coesite (SiO2) (space group C2/c), -4.5% biaxial strain in the (001) plane by PBEsol -> lowest q = 0 optical phonon frequency ν_opt (minus sign if imaginary) 84.38 1/cm
ordered Mg0.5Cd0.25Zn0.25O (space group P4/mmm, #123), +3% isotropic strain within the (001) plane by PBEsol -> volume 11.0 Å³/atom
Fe3Co3Pb2C2 (space group Pmmm, #47), +0.5% isotropic strain within the (100) plane by PBEsol -> net magnetization 0.61 μB/atom
Na4CdTl3 (space group P-4m2, #115), -2% isotropic strain within the (100) plane by PBEsol -> average DOS within approximately ±0.2 eV of the Fermi level 0.268 states/eV per atom
V2Al5 (space group P4/mbm), -0.5% biaxial strain in the (001) plane by rev-vdW-DF2 -> average DOS within approximately ±0.4 eV of the Fermi level 0.573 states/eV per atom
t-Te by r2SCAN+D4 -> volume 34.6 Å³/atom; vs lab value: volume 33.94 Å³/atom (diffraction)
akimotoite (MgSiO3), -1% isotropic strain within the (0001) plane by rigid-ion Morse (force field) -> strain energy E_s 2.852 meV/atom, mean in-plane stress σ_∥ (positive = tensile) -5.043 GPa
ordered SnS1.5Se0.5, sheet, lattice parameters set to Mo2S3Se values by AM05 -> average DOS within approximately ±0.2 eV of the Fermi level 0.251 states/eV per atom
RbClF2 (space group R-3m, #166) by GW (G0W0 from PBE) -> theoretical band-gap energy 7.28 eV
La2ScAlO6 (space group I4/m), +1.5% biaxial strain in the (100) plane by PBEsol -> direction-averaged hole mass m_h (harmonic mean) 0.997 m_0, strain energy E_s 5.727 meV/atom, mean in-plane stress σ_∥ (positive = tensile) 5.273 GPa
ZnSnO3 (space group R32), -3.6% biaxial strain in the (0001) plane by PBE (remark: doubtful) -> strain energy E_s 31.56 meV/atom
cinnabar-type HgSe (space group P3_221, #154), lattice parameters set to HgS values by rev-vdW-DF2 (remark: without LO-TO splitting) -> highest optical phonon frequency at Γ 203 1/cm; vs lab value: unstrained HgSe (F-43m): highest zone-centre phonon 133 cm⁻¹ (90 K, Raman scattering)
PtPdSi2 (space group Pmc2_1, #26) by LDA (VWN) -> average DOS within approximately ±0.2 eV of the Fermi level 0.276 states/eV per atom
Nb3W3C2N4 (space group Cm, #8) by r2SCAN -> volume 10.5 Å³/atom
Ti2NbN3 (space group Immm, #71) by WC (remark: doubtful: it includes the strain energy of another functional's geometry) -> formation energy from the elements -1.66 eV per atom
anatase TiO2 (space group I41/amd), +4.5% shear strain between [110] and [001] by HSE06 -> theoretical direct gap E_g,dir 3.912 eV; vs lab value: unstrained TiO2 (anatase, I41/amd): smallest direct gap 3.5 eV